Within DFT (LDA), NiPt (P-6m2, no. 187) (+2.4% [0001] uniaxial strain) is found to have a magnetic moment per atom of 0.51 μB per atom. In experiments on unstrained Ni0.5Pt0.5 (alloy, Fm-3m), the saturation moment per atom is 0.22 μB (average moment per atom).